Relaxed structures from a DFT study of interstitial Co in SrBi2Ta2O9 (Cmc21)

They can include metastable forms and reference structures, such as a clean host or a free molecule. Learned potentials proposed many of the starting structures, and made any amorphous part.

A periodic cell (Bi16CoO72Sr8Ta16, charge +5, net moment 6 μB), relaxed in HSE06 with forces of up to 0.15 eV/Å left:
113
Lattice="0 0 -11.1166 0 11.1055 -5.5583 12.5713 -2.7764 0" pbc="T T T"
O 10.448 8.411 -15.502
O 1.691 8.372 -15.429
O 6.289 8.412 -15.078
O 8.638 4.563 -14.198
O 12.542 3.964 -14.098
O 3.922 7.294 -14.148
Ta 10.497 4.186 -14.03
Ta 2.083 6.976 -13.998
Sr 0.009 9.72 -14.029
Bi 7.53 6.622 -13.502
Bi 5.089 9.461 -13.527
O 10.421 2.755 -12.692
O 2.023 5.531 -12.709
O 10.83 5.526 -12.672
O 10.463 8.275 -12.749
O 1.745 2.761 -12.64
O 1.697 8.318 -12.633
O 5.984 2.762 -12.528
O 6.302 5.111 -12.544
O 6.208 8.059 -12.306
O 8.668 0.932 -11.362
O 8.64 6.513 -11.382
O 12.56 1.64 -11.268
Ta 10.528 7.039 -11.286
Ta 10.503 1.348 -11.244
Sr 0.054 1.384 -11.217
O 3.909 3.996 -11.246
Ta 2.039 4.186 -11.218
Sr 12.57 4.165 -11.248
O 12.511 7.14 -11.241
O 3.927 9.291 -11.187
Ta 2.065 9.701 -11.205
Co 5.723 4.24 -11.027
Bi 7.581 -1.235 -10.685
Bi 8.719 4.407 -10.707
Bi 4.974 7.394 -10.593
Bi 4.913 1.311 -10.504
O 10.345 2.85 -9.964
O 10.661 5.448 -10.008
O 2.067 0.041 -9.947
O 1.733 2.809 -9.858
O 2.014 5.634 -9.912
O 1.636 8.366 -9.854
O 10.421 8.382 -9.931
O 10.909 0.053 -9.848
O 6.12 2.924 -9.774
O 6.02 5.662 -9.824
O 6.257 0.022 -9.502
O 6.297 8.544 -9.497
O 8.654 -0.971 -8.553
O 3.943 1.575 -8.577
O 8.654 4.547 -8.603
O 3.907 7.394 -8.592
Ta 10.496 -1.32 -8.464
O 0.013 1.146 -8.524
O 12.507 3.947 -8.547
Ta 2.081 6.972 -8.454
Ta 2.042 1.377 -8.438
Sr 0.055 4.166 -8.429
Sr 0.014 9.764 -8.423
Ta 10.581 4.15 -8.321
Bi 7.64 1.139 -7.857
Bi 4.998 3.955 -7.803
Bi 7.574 6.797 -7.805
Bi 5.049 9.618 -7.844
O 10.452 2.689 -7.16
O 2.074 5.53 -7.16
O 10.455 8.28 -7.184
O 2.043 -0.068 -7.122
O 10.91 -0.05 -7.077
O 1.762 2.742 -7.088
O 10.878 5.534 -7.088
O 1.659 8.3 -7.083
O 6.369 -0.217 -6.754
O 6.267 2.571 -6.821
O 6.304 5.401 -6.841
O 6.294 8.238 -6.73
O 8.629 6.608 -5.874
O 8.669 0.97 -5.828
O 3.946 3.855 -5.755
O 0.003 4.398 -5.773
O 12.538 7.199 -5.755
O 3.941 9.375 -5.756
Sr 0.054 1.404 -5.655
Ta 2.081 4.176 -5.663
Ta 2.085 9.706 -5.679
Ta 10.528 1.347 -5.635
Sr 0.035 6.936 -5.606
Ta 10.509 6.977 -5.646
Bi 5.093 1.403 -5.243
Bi 7.59 4.314 -5.183
Bi 7.634 -1.209 -5.122
Bi 4.999 7.157 -5.144
O 2.038 0.049 -4.376
O 10.478 2.808 -4.381
O 2.069 5.603 -4.361
O 10.906 0.019 -4.311
O 1.692 2.83 -4.304
O 10.848 5.602 -4.337
O 6.229 2.91 -4.151
O 6.266 5.615 -4.071
O 6.389 0.151 -4.022
O 3.937 1.765 -3.106
O 12.557 -1.61 -2.957
O 8.68 -0.869 -2.959
Ta 10.544 -1.371 -2.866
Ta 2.108 1.415 -2.897
Bi 4.868 3.989 -2.921
Sr 0.035 4.203 -2.883
Bi 7.673 1.076 -2.377
O 2.101 -0.042 -1.609
O 10.928 -0.016 -1.52
O 6.35 -0.096 -1.195

A periodic cell (Bi16CoO72Sr8Ta16, charge +3, net moment 4 μB), relaxed in HSE06 with forces of up to 0.17 eV/Å left:
113
Lattice="0 0 -11.1166 0 11.1055 -5.5583 12.5713 -2.7764 0" pbc="T T T"
O 10.431 8.395 -15.479
O 1.693 8.384 -15.421
O 6.321 8.355 -15.075
O 8.622 4.482 -14.197
O 3.927 7.299 -14.153
O 12.561 3.988 -14.079
Ta 10.481 4.207 -14.017
Ta 2.085 6.979 -13.999
Sr 0.01 9.747 -14.022
Bi 7.446 6.666 -13.539
Bi 5.071 9.492 -13.467
O 10.487 2.776 -12.68
O 2.033 5.543 -12.706
O 10.793 5.561 -12.676
O 10.52 8.319 -12.722
O 1.771 2.778 -12.635
O 1.728 8.333 -12.629
O 5.918 2.615 -12.502
O 6.188 5.277 -12.482
O 6.258 8.123 -12.329
O 8.621 1.058 -11.369
O 3.928 4.006 -11.253
O 0.002 4.419 -11.255
O 8.627 6.668 -11.302
Ta 10.56 7.065 -11.271
O 3.971 9.485 -11.308
Sr 0.028 1.422 -11.219
Ta 10.452 1.421 -11.224
Ta 2.055 4.205 -11.215
Sr 12.569 4.198 -11.239
O 12.514 7.09 -11.217
Ta 2.139 9.718 -11.221
Co 5.803 4.094 -11.105
Bi 7.539 -1.288 -10.69
Bi 5.092 7.142 -10.668
Bi 4.883 1.235 -10.577
Bi 8.466 4.681 -10.558
O 10.63 5.488 -9.976
O 2.093 0.057 -9.939
O 10.864 0.056 -9.872
O 1.745 2.826 -9.856
O 10.383 2.832 -9.897
O 2.043 5.644 -9.902
O 10.507 8.404 -9.914
O 6.113 2.827 -9.811
O 6.364 5.538 -9.832
O 1.755 8.382 -9.85
O 6.248 -0.013 -9.518
O 6.298 8.445 -9.511
O 12.565 -1.596 -8.574
O 12.53 4.006 -8.591
Ta 10.497 -1.302 -8.474
O 8.642 -0.983 -8.529
O 3.931 1.601 -8.524
Sr 0.037 4.197 -8.45
O 8.675 4.599 -8.465
O 3.971 7.289 -8.454
Ta 2.051 1.403 -8.44
Ta 2.143 6.987 -8.445
Sr 0.029 9.777 -8.444
Ta 10.615 4.17 -8.341
Bi 7.638 1.127 -7.882
Bi 5.032 9.526 -7.878
Bi 5.012 3.956 -7.831
Bi 7.578 6.784 -7.779
O 2.003 5.544 -7.153
O 10.485 8.296 -7.159
O 1.958 -0.039 -7.126
O 10.907 -0.018 -7.086
O 10.525 2.738 -7.128
O 1.714 2.758 -7.089
O 10.931 5.558 -7.079
O 1.665 8.319 -7.083
O 6.333 -0.144 -6.752
O 6.284 2.607 -6.829
O 6.277 5.423 -6.811
O 6.305 8.244 -6.697
O 8.668 1.039 -5.854
O 3.926 3.879 -5.838
O 8.647 6.6 -5.85
O 3.933 9.379 -5.766
Sr 0.039 1.403 -5.652
O 12.569 1.619 -5.743
Ta 2.065 4.182 -5.671
O 12.553 7.223 -5.719
Ta 2.082 9.716 -5.673
Ta 10.52 1.368 -5.631
Sr 0.038 6.934 -5.607
Ta 10.519 6.978 -5.648
Bi 5.092 1.349 -5.291
Bi 7.563 4.282 -5.17
Bi 4.998 7.102 -5.123
Bi 7.608 -1.255 -5.029
O 2.009 0.061 -4.378
O 10.504 2.812 -4.361
O 2.079 5.618 -4.366
O 10.877 0.026 -4.3
O 1.689 2.851 -4.305
O 10.855 5.597 -4.327
O 6.233 2.855 -4.136
O 6.266 5.604 -4.07
O 6.315 0.106 -3.998
O 3.904 1.742 -3.154
O 8.644 -1.013 -2.996
O 0.008 1.206 -2.931
Ta 2.062 1.413 -2.899
Sr 0.01 4.219 -2.862
Ta 10.494 -1.338 -2.846
Bi 4.838 3.817 -2.812
Bi 7.45 1.259 -2.262
O 2.097 -0.035 -1.605
O 10.876 0.004 -1.512
O 6.28 -0.134 -1.154

A periodic cell (Bi16CoO72Sr8Ta16, charge +2, net moment 3 μB), relaxed in HSE06 with forces of up to 0.17 eV/Å left:
113
Lattice="0 0 -11.1166 0 11.1055 -5.5583 12.5713 -2.7764 0" pbc="T T T"
O 10.438 8.379 -15.475
O 1.688 8.374 -15.427
O 6.303 8.343 -15.09
O 8.616 4.495 -14.18
O 3.917 7.263 -14.172
O 12.555 3.978 -14.083
Ta 10.464 4.204 -14.023
Ta 2.075 6.973 -14.006
Sr 0.006 9.738 -14.033
Bi 7.436 6.707 -13.584
Bi 5.071 9.54 -13.453
O 10.466 2.777 -12.678
O 2.012 5.536 -12.71
O 10.807 5.56 -12.686
O 10.535 8.32 -12.719
O 1.751 2.769 -12.636
O 1.729 8.324 -12.634
O 6.031 2.67 -12.461
O 6.11 5.423 -12.534
O 6.292 8.187 -12.326
O 8.621 1.04 -11.361
O 12.545 1.638 -11.261
O 3.916 4.006 -11.294
O 8.635 6.676 -11.321
Ta 10.566 7.054 -11.277
O 3.967 9.484 -11.325
Sr 0.022 1.414 -11.229
Ta 10.461 1.419 -11.225
Ta 2.074 4.194 -11.222
Sr 0 6.964 -11.246
O 12.522 7.081 -11.217
Ta 2.137 9.715 -11.224
Co 5.853 4.081 -11.007
Bi 7.526 -1.292 -10.712
Bi 5.146 7.117 -10.731
Bi 8.447 4.696 -10.576
Bi 4.901 1.287 -10.527
O 10.637 5.48 -9.986
O 2.093 0.046 -9.94
O 10.861 0.039 -9.877
O 1.742 2.817 -9.857
O 10.383 2.815 -9.887
O 2.039 5.63 -9.907
O 1.761 8.373 -9.854
O 10.518 8.385 -9.915
O 6.443 5.593 -9.804
O 6.131 2.744 -9.613
O 6.235 -0.047 -9.519
O 6.303 8.454 -9.525
O 12.565 -1.605 -8.582
O 12.531 3.999 -8.601
Ta 10.478 -1.305 -8.479
O 8.635 -1.003 -8.539
O 3.915 1.573 -8.501
Sr 0.035 4.194 -8.457
O 8.685 4.599 -8.477
Ta 2.158 6.979 -8.452
O 3.975 7.27 -8.46
Ta 2.027 1.394 -8.442
Ta 10.617 4.167 -8.351
Sr 0.036 9.776 -8.446
Bi 7.588 1.174 -7.895
Bi 5.031 3.927 -7.86
Bi 5.047 9.539 -7.903
Bi 7.573 6.787 -7.811
O 2.003 5.53 -7.156
O 10.489 8.293 -7.154
O 1.943 -0.048 -7.128
O 10.899 -0.02 -7.095
O 10.528 2.746 -7.124
O 1.7 2.751 -7.088
O 10.934 5.56 -7.089
O 1.668 8.306 -7.089
O 6.307 -0.116 -6.77
O 6.305 2.645 -6.771
O 6.292 5.414 -6.837
O 6.3 8.245 -6.715
O 8.659 1.058 -5.859
O 8.648 6.598 -5.852
O 3.92 3.852 -5.825
O 3.929 9.36 -5.769
O 12.558 1.607 -5.739
Ta 2.074 4.173 -5.674
Ta 10.51 6.969 -5.654
O 12.556 7.213 -5.718
Ta 2.083 9.712 -5.681
Sr 0.032 1.399 -5.646
Ta 10.511 1.365 -5.637
Sr 0.035 6.924 -5.617
Bi 5.056 1.417 -5.19
Bi 7.543 4.269 -5.203
Bi 4.973 7.115 -5.138
Bi 7.59 -1.225 -5.045
O 2.012 0.054 -4.379
O 10.496 2.803 -4.355
O 2.061 5.608 -4.372
O 10.863 0.016 -4.31
O 1.69 2.835 -4.305
O 10.853 5.582 -4.337
O 6.247 2.881 -4.087
O 6.253 5.595 -4.098
O 6.301 0.11 -3.984
O 3.914 1.703 -3.123
O 8.645 -1.048 -3.009
Ta 10.494 -1.348 -2.852
O 0 1.196 -2.939
Ta 2.081 1.415 -2.898
Sr 0.005 4.211 -2.869
Bi 4.934 3.967 -2.697
Bi 7.468 1.285 -2.238
O 2.084 -0.044 -1.606
O 10.867 -0.001 -1.522
O 6.288 -0.137 -1.167

A periodic cell (Bi16CoO72Sr8Ta16, net moment 3 μB), relaxed in HSE06 with forces of up to 0.16 eV/Å left:
113
Lattice="0 0 -11.1166 0 11.1055 -5.5583 12.5713 -2.7764 0" pbc="T T T"
O 10.471 8.355 -15.479
O 1.699 8.373 -15.418
O 6.272 8.424 -15.13
O 3.92 7.334 -14.185
O 0.038 6.712 -14.096
Ta 10.486 4.187 -13.987
O 8.651 4.495 -13.98
Ta 2.082 6.956 -13.998
Sr 0 9.733 -14.035
Bi 7.384 6.764 -13.499
Bi 5.035 9.589 -13.464
O 10.623 2.674 -12.733
O 2.117 5.505 -12.71
O 10.971 5.554 -12.663
O 10.461 8.299 -12.702
O 1.806 2.74 -12.624
O 1.713 8.29 -12.624
O 6.008 5.508 -12.525
O 6.025 2.634 -12.429
O 6.25 8.268 -12.329
O 8.669 1.114 -11.311
O 0.062 4.343 -11.312
O 8.699 6.521 -11.331
O 12.569 7.229 -11.342
O 3.926 9.443 -11.311
Sr 0.021 1.373 -11.225
Ta 10.528 1.354 -11.228
O 3.968 3.913 -11.193
Ta 2.118 4.163 -11.208
Sr 0.018 6.891 -11.237
Ta 10.581 6.961 -11.237
Ta 2.065 9.718 -11.221
Bi 8.544 4.329 -10.988
Co 6.006 4.266 -10.925
Bi 7.556 -1.241 -10.676
Bi 4.874 7.245 -10.669
Bi 4.929 1.409 -10.595
O 2.063 0.058 -9.952
O 10.906 -0.023 -9.889
O 2.078 5.637 -9.927
O 1.643 8.374 -9.875
O 10.509 8.393 -9.94
O 10.678 2.71 -9.85
O 1.737 2.809 -9.839
O 11.007 5.627 -9.844
O 6.259 8.46 -9.571
O 6.277 0.049 -9.546
O 6.121 2.788 -9.516
O 5.902 5.73 -9.43
O 8.733 4.535 -8.755
O 8.638 -1.011 -8.613
O 3.863 7.483 -8.577
O 12.561 -1.627 -8.518
Ta 10.476 -1.37 -8.454
O 3.919 1.572 -8.521
O 0.027 6.703 -8.472
Ta 2.054 1.387 -8.431
Sr 12.569 1.388 -8.448
Ta 10.563 4.183 -8.436
Ta 2.059 6.966 -8.431
Sr 0.005 9.767 -8.402
Bi 7.344 6.731 -8.123
Bi 7.521 1.262 -7.935
Bi 5 3.966 -7.916
Bi 4.998 9.565 -7.875
O 2.045 -0.076 -7.166
O 2.156 5.502 -7.161
O 10.469 8.261 -7.159
O 10.867 -0.02 -7.097
O 1.714 2.739 -7.074
O 10.458 2.764 -7.131
O 10.875 5.511 -7.068
O 1.661 8.29 -7.06
O 6.302 -0.085 -6.794
O 6.307 2.672 -6.759
O 6.312 5.352 -6.82
O 6.227 8.166 -6.831
O 8.647 1.031 -5.818
O 12.566 1.633 -5.775
O 3.921 9.357 -5.793
Sr 12.562 -1.36 -5.655
Ta 10.483 1.39 -5.658
O 3.916 3.768 -5.689
Ta 2.09 4.16 -5.657
O 8.625 6.537 -5.733
Ta 10.428 6.926 -5.666
Ta 2.05 9.709 -5.666
O 0.002 9.955 -5.736
Sr 12.559 4.155 -5.621
Bi 5.031 1.531 -5.186
Bi 7.527 4.378 -5.223
Bi 7.542 -1.17 -5.121
Bi 4.977 7.152 -5.148
O 2.024 0.056 -4.385
O 10.485 2.83 -4.36
O 2.089 5.608 -4.378
O 10.875 0.043 -4.299
O 1.656 2.824 -4.294
O 10.862 5.564 -4.3
O 6.259 5.65 -4.078
O 6.313 0.16 -4.003
O 6.243 2.917 -4.038
O 3.911 1.703 -3.121
O 8.642 -1.029 -3.025
Ta 10.467 -1.375 -2.88
O 0.004 1.178 -2.931
Ta 2.076 1.401 -2.899
Sr 0.009 4.179 -2.863
Bi 4.921 3.966 -2.607
Bi 7.438 1.285 -2.302
O 2.096 -0.064 -1.617
O 10.879 -0.067 -1.505
O 6.305 -0.126 -1.169
